Simulation summary

Compound, Symmetry, System, Theory, Result, experimental value
Cl4CsKPd, Pmmm, +3% equibiaxial strain in (001), r²SCAN, cell parameter a 4.430 Å; cell parameter along the b axis 7.254 Å; unit-cell edge length c 7.590 Å; mass density 2.861 g/cm^3; mean nearest-neighbour distance 2.646 Å; d_min(Pd–first shell) 2.325 Å, -
CrF5Rb2, P4/mmm, +3% equibiaxial strain in (001), HSE, cell parameter a 6.513 Å; unit-cell edge length c 3.863 Å; mass density 3.222 g/cm^3; mean nearest-neighbour distance 2.187 Å; d_min(F–first shell) 1.900 Å; maximum first-shell F–neighbour separation r_max 1.932 Å, -
BInN2, P-4m2, +3% uniaxial deformation along [001], r²SCAN, cell parameter a 2.908 Å; unit-cell edge length c 4.800 Å; mass density 6.288 g/cm^3; mean nearest-neighbour distance 1.791 Å; d_min(B–first shell) 1.676 Å; maximum first-shell B–neighbour separation r_max 1.676 Å, -
AlMo5NbPt, Pmm2, -, r²SCAN, cell parameter a 4.995 Å; cell parameter along the b axis 5.005 Å; unit-cell edge length c 5.000 Å; mass density 10.56 g/cm^3; mean nearest-neighbour distance 2.539 Å, -
AlMgNi2, P4/mmm, +2.25% uniaxial deformation along [110], r²SCAN, cell parameter a 2.920 Å; unit-cell edge length c 6.031 Å; mass density 5.447 g/cm^3; mean nearest-neighbour distance 2.497 Å; d_min(Mg–first shell) 2.640 Å; maximum first-shell Mg–neighbour separation r_max 3.016 Å, -
Ga3Al3P2As4, P3m1, -, r²SCAN, cell parameter a 3.951 Å; unit-cell edge length c 19.53 Å; mass density 4.100 g/cm^3; mean nearest-neighbour distance 2.411 Å, -
AuLaSn, P63mc, -1% equibiaxial strain in (0001), r²SCAN, cell parameter a 4.713 Å; unit-cell edge length c 8.199 Å; mass density 9.572 g/cm^3; mean nearest-neighbour distance 2.920 Å; d_min(Sn–first shell) 2.772 Å; maximum first-shell Sn–neighbour separation r_max 2.772 Å, "unstrained AuLaSn (LiGaGe-type hexagonal, P63mc): a = 4.738, c = 7.863 Å (single crystal, 296 K, single-crystal XRD)"
pyrite palladium diselenide, -, at 16 GPa, GGA-PBEsol, cell parameter a 5.908 Å; mass density 8.514 g/cm^3; mean nearest-neighbour distance 2.453 Å; d_min(Pd–first shell) 2.453 Å; maximum first-shell Pd–neighbour separation r_max 2.453 Å; volumetric strain -11.50 %, "PdSe2 (distorted pyrite-type orthorhombic, Pbca) at ambient pressure: density = 6.77 g/cm³"